With rVV10, we obtain for WO2Cl2 in Pmc21 (-3% biaxial strain in the (100) plane) (remark: without LO-TO splitting) a highest-frequency Γ mode without LO–TO splitting of 1011 cm^-1.
In experiments on unstrained Mg3BN3 (P63/mmc), the volume is 12.46 Å³/atom (diffraction). With PBEsol, we obtain for Mg3BN3 in P63/mmc (+1% biaxial strain in the (11-20) plane) an average volume per atom of 12.5 Å³ per atom.
With PBEsol, we obtain for CoMn8 in I4/mmm, tetragonal (remark: not the ground state; doubtful) an E_form of 0.00 eV atom⁻¹.
Calculations on V5Al in Cmmm, orthorhombic (in the unit cell of Nb5Al) with HSE06 yield a N(E) within ~0.2 eV of EF of 0.806 states/eV per atom.
Experiment gives SiC (3C, F-43m) a smallest direct gap of 6.0 eV (298 K). With LDA, we obtain for carborundum (SiC) in P42/mnm, tetragonal a calculated minimum direct band gap of 2.774 eV.
Calculations on LuAuF6 in R-3, rhombohedral with PBEsol yield a D_calc of 5.658 g cm⁻³, an average nearest-neighbor distance ⟨dNN⟩ of 2.108 Å and a mean distance d_avg of the 6 nearest atoms from the Lu site of 2.108 Å.
Calculations on LaAuSe2 in Pnnm, orthorhombic with BEEF-vdW yield a hole eff. mass (directional harmonic avg.) of 0.753 mₑ.
With vdW-DF2, we obtain for Mg2NiAu in Fm-3m, cubic an average volume per atom of 16.9 Å³ per atom.
Measurements on Ga2AlN3 (alloy, P63mc) find a band gap of 4.09 eV (film, photoluminescence peak). With PBEsol, we obtain for Ga2AlN3 in I-4m2, tetragonal ((110) plane strained biaxially by -1.5%) a calculated band gap of 2.43 eV.
With Hartree-Fock, we obtain for Cd2SrWO6 in C2/m, monoclinic a bulk modulus B of 117 GPa.
Calculations on K2InF5 in P4/mmm, tetragonal with PBEsol yield an electron band mass of 0.65 mₑ.
With HSE06+D3(BJ), we obtain for AsS2 in C2, monoclinic a calculated band gap of 2.36 eV.
Calculations on LaAgInGa2 in Imm2, orthorhombic with PET-OMAD-S (machine-learned potential) yield a bulk modulus B of 71 GPa.
With PBEsol, we obtain for magnesium germanium nitride (MgGeN2) in I-42d, tetragonal ((110) plane strained biaxially by -2.4%) a strain energy Es of 11.83 meV atom⁻¹ and a mean in-plane stress σ∥ (positive = tensile) of -6.596 GPa.
Calculations on SrPdF6 in R-3m, rhombohedral with rev-vdW-DF2 (remark: doubtful) yield a hole eff. mass (directional harmonic avg.) of 4.766 mₑ.
Calculations on TiNiAg in I4mm, tetragonal with PBEsol+DMFT yield a maximum long-time d-shell magnetic moment in the paramagnetic phase of 0.111 μB, a largest instantaneous d-shell magnetic moment of 1.639 μB and a quasi-particle mass in units of the bare band mass of 1.227.
Calculations on Cu2Ni2AgAuIn4 in Cm, monoclinic with optB88-vdW yield a N(E) within ~0.4 eV of EF of 0.417 states/eV per atom.
With PBEsol, we obtain for YZrSnC in P-3m1, trigonal (remark: doubtful) a ρph(300 K) in the ab plane of 23.40 μΩ-cm, a λe-ph of 0.334 and a mean free path of electrons at 300 K of 6.390 nm.
With r2SCAN+D3(BJ), we obtain for TiMo3S2Se6 in P3m1, trigonal ((0001) plane strained biaxially by -1.5%) an average volume per atom of 19.6 Å³ per atom.
Calculations on Ba2SrMg2As4 in C2/m, monoclinic with rev-vdW-DF2 yield a formation energy referenced to the C2/m phases of Ba3Mg2As4 and Sr3Mg2As4 of -10.33 meV atom⁻¹.
Calculations on ordered In1.5Al0.5O3 in R3, rhombohedral with r2SCAN (remark: doubtful) yield a hole eff. mass (directional harmonic avg.) of 2.751 mₑ.
Calculations on HgZn4Se4Te in Imm2, orthorhombic with LAK (remark: doubtful: it includes the strain energy of another functional's geometry) yield an E_form of -0.65 eV atom⁻¹.
With r2SCAN, we obtain for Mg2Pb3S3Se2 in R-3m, rhombohedral a wavenumber of the lowest-lying optical phonon at the Brillouin zone centre (negative if imaginary) of 34.15 cm^-1, an average lattice thermal conductivity at 300 K of 1.021 W m⁻¹ K⁻¹, a κ_lat ⊥ c at 300 K of 1.031 W m⁻¹ K⁻¹, a phonon thermal conductivity along the c-axis at 300 K of 1.002 W m⁻¹ K⁻¹ and an average lattice thermal conductivity of the isotopically pure crystal at 300 K of 1.023 W m⁻¹ K⁻¹.
With PBEsol, we obtain for AgCu2Al in Ama2 (on the lattice of AgCu2Sn) a λe-ph of 0.546 and a mean free path of electrons at 300 K of 8.518 nm.
Calculations on Ti3Sn in Pm-3m (+1% uniaxial strain along [111]) with HSEsol yield a N(E) within ~0.2 eV of EF of 0.824 states/eV per atom, a strain energy Es of 1.402 meV atom⁻¹ and a uniaxial stress σ (positive in tension) of 2.512 GPa.
With r2SCAN, we obtain for ZnNi2Si2 in I4/mmm, tetragonal a N(E) within ~0.2 eV of EF of 0.469 states/eV per atom, a directionally averaged bare plasma frequency of 5.891 eV, a Drude plasma frequency for light polarized in the basal plane of 5.488 eV, a Drude ħω_p (c-axis component) of 6.623 eV, a mean ρ0 × λ over crystal directions of 9.389 10⁻¹⁶ Ω m² and a ρλ figure of merit for basal-plane transport of 10.39 10⁻¹⁶ Ω m².
As measured, HgTe (F-43m) has a bulk modulus of 42.3 GPa (zincblende). Calculations on mercury(II) telluride (HgTe) in F-43m, cubic with PET-OMAD-S (machine-learned potential) yield a bulk modulus B of 37 GPa.
Calculations on Ba5SnS6 in C2/m with PET-MAD-S 1.6 (machine-learned potential) yield a bulk modulus B of 45 GPa.
With PBEsol, we obtain for ZnAl2SnN4 in I-4 a θD from elastic constants of 613.2 K.
With HSE06, we obtain for Sc2SbTe in R-3m, rhombohedral (remark: without LO-TO splitting) a highest-frequency Γ mode without LO–TO splitting of 222 cm^-1.
With r2SCANh, we obtain for KBr2Cl in R-3m, rhombohedral a formation energy referenced to the R-3m phases of KBr3 and KCl3 of 70.23 meV atom⁻¹.
Calculations on PdSnTe4 in C2/m, monoclinic (in the unit cell of PdSnSe4) with r2SCAN+D3(BJ) (remark: without LO-TO splitting) yield a highest-frequency Γ mode without LO–TO splitting of 217 cm^-1.